{"formula": "HfZrNbN3", "sg": "Imm2", "xc": "LDA", "remark": "doubtful: it includes the strain energy of another functional's geometry", "formation energy from the elements [eV per atom]": -2.2}
{"formula": "Ta2Se5", "sg": "C2/m, monoclinic", "xc": "PBE+D3(BJ)", "formation energy from the elements [eV per atom]": -0.6}
{"formula": "Zn2GeSiN4", "sg": "Pc, monoclinic", "xc": "r2SCAN+D3(BJ)", "remark": "doubtful: it includes the strain energy of another functional's geometry", "formation energy from the elements [eV per atom]": -0.7}
{"formula": "CdSbS2Br", "sg": "C2/m, monoclinic", "xc": "PBE", "formation energy from the elements [eV per atom]": -0.6}
{"formula": "wurtzite zinc sulfide", "sg": "P63mc, hexagonal", "xc": "PET-MAD-S 1.6+D3(BJ) (machine-learned potential)", "formation energy from the elements [eV per atom]": -1.1, "expt.": "ZnS (zinc blende, F-43m): formation enthalpy = -49.2 kcal/mol (298 K)"}
{"formula": "InGaTe2", "sg": "I222, orthorhombic", "xc": "PET-MAD-S 1.6 (machine-learned potential)", "formation energy from the elements [eV per atom]": -0.3}
{"formula": "Sb4S3Te3", "sg": "Cm, monoclinic", "xc": "PBE+D3", "remark": "doubtful: it includes the strain energy of another functional's geometry", "formation energy from the elements [eV per atom]": -0.2}
{"formula": "RuTeSe", "sg": "Pmn21, orthorhombic", "xc": "PBEsol", "formation energy from the elements [eV per atom]": -0.4}
{"formula": "SnPbGe2Si2", "sg": "Cm", "xc": "rSCAN", "remark": "doubtful: it includes the strain energy of another functional's geometry", "formation energy from the elements [eV per atom]": 0.2}
{"formula": "Hf2Se3S", "sg": "Cm, monoclinic", "xc": "PBE+rVV10L", "remark": "doubtful: it includes the strain energy of another functional's geometry", "formation energy from the elements [eV per atom]": -1.4}
{"formula": "HfTiV2O8", "sg": "Pm, monoclinic", "xc": "PBE", "remark": "doubtful: it includes the strain energy of another functional's geometry", "formation energy from the elements [eV per atom]": -2.7}
{"formula": "TiTaRuCo", "sg": "P4mm, tetragonal", "xc": "BLYP", "remark": "doubtful: it includes the strain energy of another functional's geometry", "formation energy from the elements [eV per atom]": -0.4}
{"formula": "BiSbSe2Te", "sg": "R3m, rhombohedral", "case": "isolated sheet, 1 layer", "xc": "r2SCAN+D3(BJ)", "formation energy from the elements [eV per atom]": -0.2}
{"formula": "Cs3BiSbBr9", "sg": "P3m1, trigonal", "xc": "r2SCAN", "remark": "doubtful: it includes the strain energy of another functional's geometry", "formation energy from the elements [eV per atom]": -1.5}
{"formula": "Ba2GeSi", "sg": "Amm2, orthorhombic", "xc": "MACE-MPA-0 (machine-learned potential)", "formation energy from the elements [eV per atom]": -0.5}
{"formula": "lead chloride", "sg": "Fm-3m, cubic", "xc": "RPBE", "remark": "doubtful: it includes the strain energy of another functional's geometry", "formation energy from the elements [eV per atom]": -1.1, "expt.": "PbCl2 (C23, Pnma): formation enthalpy = -359.1 kJ/mol, or -1.241 eV/atom (298 K)"}
{"formula": "Cs4Hg2TeS3", "sg": "Pm, monoclinic", "xc": "PBEsol", "formation energy from the elements [eV per atom]": -0.9}
{"formula": "Ni5CuAl6", "sg": "Cmmm, orthorhombic", "xc": "SevenNet-l3i5 (machine-learned potential)", "formation energy from the elements [eV per atom]": -0.6}
{"formula": "TaNbP2O10", "sg": "P4mm, tetragonal", "xc": "LAK", "formation energy from the elements [eV per atom]": -2.9}
{"formula": "tetradymite-type Bi2Te2Se", "sg": "R-3m, rhombohedral", "xc": "r2SCAN+D3(BJ)", "formation energy from the elements [eV per atom]": -0.3, "expt.": "formation enthalpy = -102 kJ/mol, or -0.211 eV per atom (at 298 K, by electromotive force measurements)"}
{"formula": "TaSnS4", "sg": "P2/m, monoclinic", "case": "isolated sheet, 1 layer", "xc": "PBE+D3(BJ)", "formation energy from the elements [eV per atom]": -0.7}
{"formula": "Ca3BN3", "sg": "P4/mmm", "xc": "revPBE+D3(BJ)", "remark": "doubtful: it includes the strain energy of another functional's geometry", "formation energy from the elements [eV per atom]": -1.2}
{"formula": "HfZrSeS5", "sg": "Pm, monoclinic", "xc": "LDA", "remark": "doubtful: it includes the strain energy of another functional's geometry", "formation energy from the elements [eV per atom]": -1.5}
{"formula": "AgCuIn4", "sg": "Cmme", "xc": "r2SCAN+SOC", "remark": "doubtful: it includes the strain energy of another functional's geometry", "formation energy from the elements [eV per atom]": 0.0}
{"formula": "TaW2Mo2N5", "sg": "P-6m2", "xc": "PBEsol", "remark": "doubtful: it includes the strain energy of another functional's geometry", "formation energy from the elements [eV per atom]": -0.6}
{"formula": "HCdOCl", "sg": "P63mc, hexagonal", "xc": "r2SCAN", "formation energy from the elements [eV per atom]": -1.3, "expt.": "formation enthalpy = -1.29 eV/atom (powder, 298 K, observed value from the National Bureau of Standards thermochemical tables)"}
{"formula": "CoNiB2", "sg": "Pmc21, orthorhombic", "xc": "LDA", "remark": "doubtful: it includes the strain energy of another functional's geometry", "formation energy from the elements [eV per atom]": -0.3}
{"formula": "Ga2Se3", "sg": "R-3c", "xc": "WC", "formation energy from the elements [eV per atom]": -0.5, "expt.": "Ga2Se3 (cubic, F-43m): formation enthalpy = -0.8474 eV/atom (298 K)"}
{"formula": "BeTa2", "sg": "I4/mcm, tetragonal", "xc": "PET-OMAD-S (machine-learned potential)", "formation energy from the elements [eV per atom]": -0.2}
{"formula": "PbSnSe2", "sg": "R-3m", "xc": "SevenNet-l3i5 (machine-learned potential)", "formation energy from the elements [eV per atom]": -0.5}
{"formula": "PdNiZn2", "sg": "Pmmm, orthorhombic", "xc": "PBE", "formation energy from the elements [eV per atom]": -0.4}
{"formula": "AlInGa2S6", "sg": "R3", "xc": "PBEsol", "formation energy from the elements [eV per atom]": -0.7}